Simulation summary

In the lab, O3Sc2 (Ia-3) shows a formation enthalpy of -1908 kJ/mol, or -3.956 eV/atom (298 K, Kubaschewski thermochemical tables).
Task: estimate the DFT-LDA result for O3Sc2 (R-3c) (remark: doubtful: it includes the strain energy of another functional's geometry).
Answer: E_form -3.91 eV atom⁻¹

Task: estimate the GGA-PBE result for Al2Pd (Fm-3m).
Answer: E_form -0.61 eV atom⁻¹

Task: estimate the MACE-MPA-0 (machine-learned potential) result for GaGeNb6 (Pm-3).
Answer: E_form -0.26 eV atom⁻¹

Task: estimate the PBE+D3(BJ) result for an isolated sheet of NbS2Se2W (Cm) (1 layer).
Answer: E_form -0.75 eV atom⁻¹

Q: What does GGA-PBE give for GeSi5 (Imm2)?
A: The E_form is 0.01 eV atom⁻¹.

Task: estimate the GGA-PBEsol result for Cu3AgO2 (R-3m).
Answer: E_form -0.35 eV atom⁻¹

Task: estimate the PBE+D3(BJ) result for HfSn2S5Se (Cm).
Answer: E_form -0.83 eV atom⁻¹

Q: What does WC give for Cu2MnSn (Cmcm) (remark: doubtful: it includes the strain energy of another functional's geometry)?
A: The E_form is 0.08 eV atom⁻¹.

Q: What does GGA-PBEsol give for AlF5Fe (Immm)?
A: The E_form is -2.76 eV atom⁻¹.

Q: What does PBE+D3(BJ) give for Hf2Se6Zr (C2/m)?
A: The E_form is -1.34 eV atom⁻¹.

Q: What does PET-OMat-S (machine-learned potential) give for AsCoMn (Pmm2)?
A: The E_form is -0.17 eV atom⁻¹.

Q: What does GGA-PBE give for BCsSe3 (P21/c)?
A: The E_form is -0.59 eV atom⁻¹.